First-principles data

| formula | space group | functional | remark | calculated band gap [eV] | experiment |
|---|---|---|---|---|---|
| AgPbSbS3 | P21/c | hybrid DFT (HSE06) | - | 1.89 | band gap = 1.5 eV (freieslebenite) |
| RbPbBr3 | Pnma | hybrid DFT (HSE06) | - | 3.60 | - |
| perovskite InCrO3 | - | hybrid DFT (HSE06) | - | 3.06 | - |
| Ti2Sn3O10 | Cmm2 | an optimally tuned hybrid with spin-orbit coupling | - | 4.02 | - |
| ordered In0.875Al0.125Bi | F-43m | hybrid DFT (HSE06) | - | 0.00 | - |
| CuPt2S4 | I41/amd | hybrid DFT (HSE06) | - | 0.00 | - |
| Ga4SnSb2Te | I-4 | hybrid DFT (HSE06) | - | 0.70 | - |
| 2H-CuGaO2 | - | an optimally tuned hybrid with spin-orbit coupling | - | 2.98 | CuGaO2 (phase not stated): optical gap = 3.6 eV (direct absorption edge, at F and L points) |
| Bi4Te5Se | C2/m | hybrid DFT (HSE06) | without spin-orbit coupling | 0.07 | - |
| CaTiO3 | R-3 | hybrid DFT (HSE06) | - | 5.43 | CaTiO3 (Pnma): band gap = 3.51 eV (powder, 295 K, UV-vis) |
| CeRuSn | C2/m | DFT (r2SCAN) | - | 0.00 | - |
| GeSiSe3 | P21/c | rev-vdW-DF2 | - | 1.57 | - |
| Y3H2 | P-3m1 | r2SCAN+rVV10 | - | 0.00 | - |
| GdGa2 | P6/mmm | DFT (r2SCAN) | - | 0.00 | - |
| CuHg2GaSe4 | I-42m | HSE06+D3 | - | 0.62 | - |
| Rh6TlSb4 | P-6m2 | DFT (r2SCAN) | - | 0.00 | - |
| CrPd6Te2 | I4mm | DFT (r2SCAN) | - | 0.00 | - |
| scheelite CaWO4 | - | DD-r2SCANH with spin-orbit coupling | - | 6.99 | - |
| Ag2HgGeTeS3 | Cm | hybrid DFT (HSE06) | - | 0.80 | - |
| HfS3 | P21/m | hybrid DFT (HSE06) | - | 1.97 | optical gap = 2.8 eV (ZrSe3 type, optical absorption) |
| Ga2Se5 | C2/m | optB86b-vdW | - | 0.98 | - |
| hexagonal ZnTe | P63mc | DD-RSH-CAM with spin-orbit coupling | - | 2.37 | ZnTe (P63mc): band gap = 2.3 eV (nanostructure, micro-photoluminescence of single nanowires at room temperature) |
| Ba5Nb3O12F | P63/m | hybrid DFT (HSE06) | - | 6.10 | - |
| LaNb3O9 | C2/m | hybrid DFT (HSE06) | - | 3.24 | LaNb3O9 (perovskite): band gap = 3.22 eV |
| HfW2O8 | C2/c | HSEsol | - | 4.67 | - |
| Bi4CdTe7 | P-3m1 | optB86b-vdW | - | 0.33 | - |
| YAgTe2 | P-421m | hybrid DFT (HSE06) | - | 1.47 | - |
| Ba2Nd2Fe4O11 | Cmmm | hybrid DFT (HSE06) | 4f levels left out | 3.38 | - |
| LiMgVO4 | Cmcm | hybrid DFT (HSE06) | - | 5.04 | band gap = 3.43 eV (powder, UV-Vis diffuse reflectance) |
| AgPb16Zr12Ti3O48 | P1 | hybrid DFT (HSE06) | - | 1.24 | - |
| Ca5V3O13 | P63/m | hybrid DFT (HSE06) | - | 3.43 | - |
| HfZr7O16 | P1 | DFT (r2SCAN) | - | 4.42 | - |